In the lab, unstrained Ti2N (I41/amd) shows a volume of 12.58 Å³/atom (diffraction). PET-OMat-S (machine-learned potential) gives δ′-dititanium nitride (-1% biaxial strain in the (100) plane) a V/N of 12.6 Å^3/atom.

PBE gives Nb2AsP in Cm (-1% uniaxial strain along [100]) a V/N of 16.8 Å^3/atom.

GFN1-xTB (tight binding) predicts that In₃PAs₂ in I-4m2, No. 119 has a V/N of 27.5 Å^3/atom.

PBE gives PbSi₂Ge₃ in Cm, No. 8 (+2.25% biaxial strain in the (100) plane) a V/N of 26.0 Å^3/atom.

PET-MAD-S 1.6 (machine-learned potential) gives MgZnSe₂ in P3m1, No. 156 a V/N of 24.5 Å^3/atom.

CHGNet 0.3.0 (machine-learned potential) predicts that HgGaSn2O6 in R3 (+2% biaxial strain in the (0001) plane) has a V/N of 13.0 Å^3/atom.

PET-OMat-S (machine-learned potential) gives TiGe₂O₆ in C222, No. 21 (at 2.5 GPa) a V/N of 17.6 Å^3/atom.

SevenNet-l3i5 (machine-learned potential) predicts that Ba₂YCu₃O₈ in P4/mmm, No. 123 (-2% biaxial strain in the (001) plane) has a V/N of 12.5 Å^3/atom.

PET-OMAD-S (machine-learned potential) predicts that Ge3N4 in I-43d has a V/N of 11.3 Å^3/atom.

PET-OMat-S (machine-learned potential) predicts that K₂ZrMoO₆ in P4/mmm, No. 123 (at 8 GPa) has a V/N of 12.9 Å^3/atom.

PBEsol gives MoCoNi in I4mm, No. 107 a V/N of 11.9 Å^3/atom.

PET-OMat-S+D3(BJ) (machine-learned potential) gives SnSSe in Cm, No. 8 (-0.8% biaxial strain in the (001) plane) a V/N of 24.0 Å^3/atom.

r2SCAN predicts that Ga₂Al₃PSb₄ in R3m, No. 160 (+1% biaxial strain in the (0001) plane) has a V/N of 27.7 Å^3/atom.

AM05 gives Mo₃GeSi₅ in Cm, No. 8 a V/N of 13.4 Å^3/atom.

PBEsol gives BaSrTiHfO6 in I-4 (-1% biaxial strain in the (110) plane) a V/N of 12.8 Å^3/atom.

RPBE gives CuPt-ordered AlGaAs₂ a V/N of 24.6 Å^3/atom.

PBE gives ZnCdSSe in Pm, No. 6 (-2% uniaxial strain along [010]) a V/N of 24.5 Å^3/atom.

MACE-MPA-0 (machine-learned potential) predicts that PtNi₅ in Cmmm, No. 65 (+2% uniaxial strain along [001]) has a V/N of 11.9 Å^3/atom.

PBE gives Zr3V9Ge10 in Cm a V/N of 15.3 Å^3/atom.

PBE gives TaVS₅ in C2/m, No. 12 a V/N of 28.2 Å^3/atom.

PBE gives NiAuP₃ in C2/m, No. 12 a V/N of 16.4 Å^3/atom.

AM05 predicts that BaAl4 in I4/mmm has a V/N of 22.9 Å^3/atom.

PBEsol predicts that Fe₃CoB₄ in Pm, No. 6 (+2% uniaxial strain along [001]) has a V/N of 7.7 Å^3/atom.

PBEsol predicts that HfZr5N6 in C2/m has a V/N of 11.7 Å^3/atom.